DFT results

monoclinic C₄H₈Cl₂N₈Zn (space group P2₁/c, No. 14), P = 3 GPa
functional: DD-RSH-CAM
calculated bandgap energy: 7.59 eV

tetragonal PbHg₄S₅ (space group I4/mmm, No. 139)
functional: HSE06
calculated bandgap energy: 0.00 eV

tetragonal Mn₂FeGe (space group P4/mmm, No. 123)
functional: rMS-RPBEl
calculated bandgap energy: 0.00 eV

tetragonal AgPbSeF (space group P4/nmm, No. 129), ε_biax = +1% in the (001) plane
functional: HSE06
calculated bandgap energy: 1.95 eV

Pd3Sn (space group Fm-3m), on the lattice of Li3Sn
functional: HSE06
calculated bandgap energy: 0.00 eV

monoclinic LiAgSiSSe₂ (space group P2₁, No. 4)
functional: HSE06
calculated bandgap energy: 2.91 eV

tetragonal Mo₁₀B₄AsP (space group I422, No. 97)
functional: SCAN+rVV10
calculated bandgap energy: 0.00 eV

Y2Co4Si3P (space group P4mm), spins alternating (001) planes
functional: HSE06
calculated bandgap energy: 0.00 eV

rhombohedral Pb₃Zn₂SeTe₄ (space group R3m, No. 160)
functional: HSE06
calculated bandgap energy: 0.00 eV

monoclinic BaSbO₃ (space group C2/m, No. 12)
functional: HSE06
calculated bandgap energy: 1.52 eV
lab value: BaSbO3 (breathing-distorted cubic perovskite, Fm-3m): smallest direct gap 2.54 eV (powder, 300 K, diffuse reflectance spectroscopy)

orthorhombic Y₂Ni₂Zn (space group Immm, No. 71), [100], [010] shear strain component = +2.25%
functional: vdW-DF2
calculated bandgap energy: 0.00 eV

trigonal Al₃B₃N₄As₂ (space group P3m1, No. 156), ε_biax = -1.5% in the (0001) plane
functional: rSCAN
calculated bandgap energy: 0.00 eV

tetragonal FePt₂Ni (space group P4/mmm, No. 123), ε_biax = +0.75% in the (001) plane
functional: HSE06
calculated bandgap energy: 0.00 eV

monoclinic Rh₃Ru₅ (space group P2/m, No. 10), P = 2 GPa
functional: PBEsol
calculated bandgap energy: 0.00 eV

tetragonal Cs₂SeCl₂Br₄ (space group I4/mmm, No. 139)
functional: HSE06
calculated bandgap energy: 2.89 eV

rhombohedral CsLuO₂ (space group R3̄m, No. 166)
functional: r²SCAN0
calculated bandgap energy: 4.79 eV

Co4In3Ge (space group P4/mmm), at 10 GPa
functional: r²SCAN
calculated bandgap energy: 0.00 eV

Ga8P4As3Sb (space group P3m1)
functional: HSE06
calculated bandgap energy: 0.46 eV

trigonal W₂MoCo₂Si₄ (space group P3m1, No. 156)
functional: HSE06
calculated bandgap energy: 0.00 eV

In4TeS3 (space group C2/m), Cm order with 0% unlike pairs
functional: r²SCAN
calculated bandgap energy: 1.14 eV

orthorhombic CO₂ (carbon dioxide) (space group Pnma, No. 62)
functional: DD-PBE0+SOC
calculated bandgap energy: 11.89 eV

cubic RhSn₂ (space group Fm3̄m, No. 225)
functional: PBEsol+DMFT
calculated bandgap energy: 0.00 eV
lab value: RhSn2 (C16, I4/mcm): band gap 0 eV (a metal, no gap)

monoclinic K₂Na₂CuPdS₄ (space group Cm, No. 8)
functional: PBEsol
calculated bandgap energy: 0.00 eV

tetragonal LuOI (lutetium oxide iodide) (space group P4/nmm, No. 129)
functional: mBEEF
calculated bandgap energy: 4.01 eV

CaZrO3 (space group Amm2), on the lattice of PbZrO3
functional: r²SCAN
calculated bandgap energy: 4.07 eV

monoclinic KBi₂NbSe₆ (space group C2/m, No. 12)
functional: r²SCANh
remark: doubtful
calculated bandgap energy: 0.73 eV

tetragonal BaTa₄O₆ (space group P4/mmm, No. 123)
functional: PBEsol
calculated bandgap energy: 0.00 eV

monoclinic C₄H₉NO₄Se (space group Pc, No. 7), P = 1.5 GPa
functional: HSE06+D3(BJ)
calculated bandgap energy: 5.13 eV

tetragonal Sr₄PBiO (space group I4mm, No. 107)
functional: r²SCAN
calculated bandgap energy: 1.45 eV

trigonal V₂Pt₃S₄Se₆ (space group P3m1, No. 156), ε_biax = +0.75% in the (0001) plane
functional: HSE06+D3(BJ)
calculated bandgap energy: 0.00 eV

tetragonal Sc₂RuNi (space group P4/mmm, No. 123)
functional: HSE06
calculated bandgap energy: 0.00 eV

PdAuAg2 (space group P-3m1)
functional: TM
calculated bandgap energy: 0.00 eV